First-principles data

compound, space group, case, theory, remark, result, experiment
wurtzite InP, P6₃mc, -, PBE0+D3(BJ)+SOC, -, computed band gap 2.2 eV, "InP (P63mc): band gap = 1.42 eV (nanostructure, 300 K, photoluminescence)"
Sb2Te3, R-3m, +2% biaxial strain in the (0001) plane, LDA, -, computed band gap 0.0 eV, "unstrained Sb2Te3 (rhombohedral, R-3m): band gap = 0.3 eV"
BaBrI, F-43m, at 4 GPa, GW (G0W0 from PBE), -, computed band gap 5.7 eV, BaBrI (Pnma) at ambient pressure: optical gap = 5.35 eV (exciton peak in VUV luminescence excitation spectrum)
GeSi, P2₁/m, -1.2% (001) biaxial strain, GGA-PBE, -, lattice constant a 5.532 Å; lattice constant b 3.925 Å; lattice constant c 7.990 Å; density 3.856 g/cm³; mean distance to the nearest neighbour 2.388 Å; shortest distance from Si to its first shell of neighbours 2.362 Å, -
MoSeTe, -, two-dimensional crystal, r²SCAN, -, ionization potential 5.2 eV, -
Ge2STe, Pm, -0.8% biaxial strain in the (001) plane, PET-OMat-S (machine-learned potential), -, "energy relative to the unstrained cell 0.761 meV/atom; mean in-plane stress, positive in tension -0.601 GPa", -
Ta₂TiW₃, P2/m, -, r²SCAN, -, shortest distance from W to its first shell of neighbours 2.728 Å; longest distance from W to its first shell of neighbours 3.238 Å, -
Br₃MnRb, P6₃/mmc, treated as non-magnetic, GGA-PBE, -, energy relative to the ferromagnetic start 1978 meV per Mn atom, -
Ba₂NbO₆Zr, Fm3̄m, -, LDA, -, computed band gap 0.0 eV, -
cubic perovskite Br₃PbRb, -, -, revPBE+D3(BJ), -, Poisson's ratio (Hill average) 0.308, -
NbO₆Pb₂Sn, P4/mmm, at a pressure of 10 GPa, PET-OMat-S (machine-learned potential), -, volume 13 Å³/atom, -
In₄Pt, Im3̄m, -, GGA-PBEsol, without LO-TO splitting, highest zone-center phonon 199 cm-1, -
Cs3Na2Cl5, P4/mmm, -, PET-MAD-S 1.6 (machine-learned potential), without LO-TO splitting, highest zone-center phonon 193 cm-1, -
BiCd₃P, Cmme, -, PET-OMat-S (machine-learned potential), -, formation energy 0.1 eV/atom, -
AsCd₂Cl, R3m, -, SevenNet-l3i5+D3(BJ) (machine-learned potential), -, volume 29 Å³/atom, -
cuprite-type Ag₂O, -, -0.8% (001) biaxial strain, MACE-MPA-0+D3(BJ) (machine-learned potential), without LO-TO splitting, highest zone-center phonon 524 cm-1, "unstrained Ag2O (Pn-3m): highest zone-centre phonon = 540 cm⁻¹ (powder, 300 K, far-infrared absorption)"
MgZnO2, P3m1, +0.75% uniaxial strain along [0001], rigid-ion Morse (force field), -, "energy relative to the unstrained cell 0.164 meV/atom; uniaxial stress, positive in tension 0.587 GPa", -
WTa3O8, Cmmm, +3% biaxial strain in the (001) plane, revPBE, -, density of states within about 0.4 eV of the Fermi level 0.415 states/eV per atom, -
CHfN₅Ti₅, Cm, [100] axis strained uniaxially by +0.5%, GGA-PBE, -, lattice constant a 13.44 Å; lattice constant b 3.049 Å; lattice constant c 6.098 Å; density 6.829 g/cm³; mean distance to the nearest neighbour 2.115 Å; shortest distance from Hf to its first shell of neighbours 2.195 Å, -
CsCl-type HgLa, -, -, PBE+D3, -, elastic constant C44 27.93 GPa; Poisson's ratio (Hill average) 0.344; longitudinal speed of sound in a polycrystal 2.934 km/s; transverse speed of sound in a polycrystal 1.429 km/s; elastic Debye temperature 155.5 K, -
NiRuSi₂, P2₁, [001] axis strained uniaxially by -1%, GGA-PBEsol, -, volume 12 Å³/atom, -
CaO₄W, I4₁/amd, -, GGA-PBE, -, formation energy -2.6 eV/atom, CaO4W (I41/a): formation enthalpy = -2.837 eV/atom (298 K)
AlC₂Ni₆Zn, P4/mmm, -, WC, -, density of states within about 0.2 eV of the Fermi level 0.535 states/eV per atom, -
Rb8SnGeS8, F-43m, "+1.5% uniaxial strain along [001], other dimensions held", GGA-PBEsol, -, mean distance to the nearest neighbour 2.757 Å; shortest distance from Sn to its first shell of neighbours 2.408 Å; longest distance from Sn to its first shell of neighbours 2.408 Å, -